Computed values

When monoclinic Li<sub>4</sub>Sc<sub>3</sub>InTe<sub>8</sub> (C2/m, no. 12) is calculated with r²SCAN, the calculated band gap E<sub>g</sub> is 0.26 eV. When Ca4PtAg (C2/c) is calculated with PET-OMat-S (machine-learned potential), the V/N is 30.6 Å3/atom. We ran PBEsol on tetragonal MgIn<sub>2</sub>Se<sub>4</sub> (I-4, no. 82) and found that its Hill-averaged shear modulus G<sub>H</sub> is 14.97 GPa, its isotropic Young's modulus in the Voigt–Reuss–Hill (VRH) scheme is 38.23 GPa, its C<sub>11</sub> is 37.89 GPa, its C<sub>12</sub> is 21.85 GPa and its C<sub>13</sub> is 23.85 GPa. We ran BEEF-vdW on Mg3Pt2In2 (R-3m) and found that its ΔH<sub>f</sub> is -0.52 eV per atom. We ran AM05 on Ga2Al4P3Sb3 (Pmm2) and found that its effective mass of electrons is 0.14 m_0. We ran PET-OMat-S (machine-learned potential) on hexagonal ScNiGa (P-62m, no. 189) and found that its V/N is 15.6 Å3/atom. We ran SCAN+rVV10 on Pb3SeO6 (R-3) and found that its ΔH<sub>f</sub> is -1.05 eV per atom. We ran LDA on monoclinic AsSSc$_4$SeTe (P2/m) (remark: doubtful) and found that its density of states within about 0.2 eV of the Fermi energy is 0.505 states/eV per atom. When monoclinic Ba<sub>2</sub>SnO<sub>2</sub>Te<sub>2</sub> (P2<sub>1</sub>/m, no. 11) is calculated with PBEsol, the ΔH<sub>f</sub> is -1.73 eV per atom. We ran HISS on HgCoC4N4Se4 (I-4) (remark: doubtful: the k-points may have missed a band edge, or a crossing of bands) and found that its calculated band gap E<sub>g</sub> is 3.80 eV. We ran rVV10 on orthorhombic Mo<sub>3</sub>VS<sub>8</sub> (Cmcm, no. 63) and found that its density of states within about 0.4 eV of the Fermi energy is 0.376 states/eV per atom, its Hill-averaged shear modulus G<sub>H</sub> is 32.74 GPa, its isotropic Young's modulus in the Voigt–Reuss–Hill (VRH) scheme is 82.44 GPa, its highest zone-center phonon frequency of the computed cell is 421.7 cm^-1, its relative energy vs. Pmm2 ordering is 1.570 meV atom⁻¹ and its Poisson's ratio (Voigt–Reuss–Hill average) is 0.259. When Mg3HgZn4Se8 (P3m1) is calculated with SevenNet-l3i5 (machine-learned potential), the V/N is 25.9 Å3/atom. We ran WC on CoRuCuAl2 (P4mm) (+5.4% shear strain between [001] and [100]) and found that its density of states within about 0.2 eV of the Fermi energy is 0.709 states/eV per atom. We ran mBEEF on triclinic C<sub>6</sub>H<sub>8</sub>Al<sub>2</sub>O<sub>4</sub> (P-1, no. 2) (external pressure of 4.5 GPa) and found that its calculated minimum vertical band gap is 3.568 eV. We ran HSE12 on tetragonal LaPtPb<sub>2</sub>Si (I4mm, no. 107) (+2.4% axial strain along [110] at fixed cross-section) and found that its density of states within about 0.2 eV of the Fermi energy is 0.244 states/eV per atom. When orthorhombic tridymite (SiO2) (C2221) (+1.8% shear strain between [001] and [100]) is calculated with HSE06 (remark: doubtful), the hole effective mass (harmonic mean over directions) is 2.124 m_0. When Nb2Co3Al3 (P4mm) (+0.75% uniaxial strain along [110]) is calculated with PET-MAD-S 1.6 (machine-learned potential), the V/N is 13.6 Å3/atom. We ran PBEsol on orthorhombic TaV<sub>3</sub>Pd<sub>4</sub> (Pmm2, no. 25) and found that its V/N is 14.4 Å3/atom. We ran HSE06 on delafossite AgAlO2 (R-3m) (-2.4% uniaxial strain along [1-100]) and found that its average transverse strain is 0.464 %. We ran r²SCAN on orthorhombic Sc<sub>2</sub>S<sub>2</sub>Se (Immm, no. 71) (+3% [001]/[100] shear strain) and found that its effective mass of electrons is 0.49 m_0. We ran r²SCAN on trigonal Be<sub>4</sub>Zn<sub>2</sub>Se<sub>5</sub>Te (P3m1, no. 156) ((0001) in-plane biaxial strain of -0.5%) and found that its V/N is 19.8 Å3/atom. We ran PBEsol on monoclinic Cs<sub>3</sub>KAg<sub>2</sub>As<sub>2</sub> (Pm, no. 6) and found that its V/N is 33.8 Å3/atom. When triclinic C<sub>6</sub>H<sub>16</sub>B<sub>2</sub>Cl<sub>4</sub>N<sub>2</sub> (P-1, no. 2) is calculated with HSE06+D3, the longest C–neighbour distance in the first coordination sphere is 1.091 angstrom. When T′-La<sub>4</sub>Ni<sub>3</sub>O<sub>8</sub> is calculated with r²SCAN, the V/N is 13.5 Å3/atom. When La4Ni3O8 (I4/mmm) is measured, the volume is 13.72 Å³/atom (diffraction).